First-principles data

- Li2PdH4 in I4/mmm, no. 139: PBE volume 9.5 Å³/atom
- CsCl-type MgAg: r2SCAN volume 18.0 Å³/atom; vs lab value: volume = 18.16 Å³/atom (diffraction)
- Li2CoAlS4 in P2/c, no. 13: r2SCAN volume 15.1 Å³/atom
- MgMnCl4 in P2/m, no. 10: r2SCAN+U volume 23.8 Å³/atom
- CsCu4S4I in Cmmm, no. 65: r2SCAN volume 23.6 Å³/atom
- Y2BiS3Cl3 in Pmmn: r2SCAN+D4 volume 27.3 Å³/atom
- ZrIrP in P-62m, no. 189: r2SCAN volume 15.5 Å³/atom
- Ta4FeGe in P4/mcc, no. 124: r2SCAN volume 16.3 Å³/atom
- Rb6(O2)Br4 in R-3c, no. 167: r2SCAN+rVV10 volume 34.4 Å³/atom
- Ti5Sn2Se12 in C2/m, no. 12: r2SCAN+rVV10 volume 24.8 Å³/atom
- Zr2WRe3 in P63/mmc, no. 194: PBE volume 17.9 Å³/atom
- Hf2Ni3Si8 in Amm2, no. 38: r2SCAN volume 14.3 Å³/atom